First-principles data

* lead hafnium oxide (PbHfO3) (space group No. 99): PW91 calculated band-gap energy 2.26 eV [measured: PbHfO3 (perovskite, Pbam): band gap = 3.4 eV (optical measurement)]
* dihafnium sulfide (Hf2S) (space group No. 63), with -0.75% equibiaxial strain applied parallel to (11-20): PBE density of states N(E) averaged over approximately EF ± 0.4 eV 0.416 states/eV per atom
* Rh3Si2 (space group No. 164), neutral Si vacancy, biaxially strained by -1% in the (0001) plane, supercell of 30 atoms, silicon-rich: SevenNet-0 (machine-learned potential) formation energy 2.82 eV
* Ga3PAsSb (space group No. 8): PBEsol heat of formation -0.25 eV per atom
* TiTaC2 (110) surface (space group No. 123), 6.6 Å thin film: r²SCAN density of states N(E) averaged over approximately EF ± 0.2 eV 0.265 states/eV per atom
* Ta2TiC3 (space group No. 12): PET-OMat-S (machine-learned potential) heat of formation -0.77 eV per atom
* monoclinic Cr3Se4 (110) surface, 3.5 Å thin film: RPBE density of states N(E) averaged over approximately EF ± 0.2 eV 0.490 states/eV per atom, spin polarisation near the Fermi level 100 %, largest atomic spin magnetic moment 3.807 μ_B
* LaGa2 (space group No. 191), neutral O interstitial, 24-atom supercell: LDA density of states N(E) averaged over approximately EF ± 0.4 eV 0.447 states/eV per atom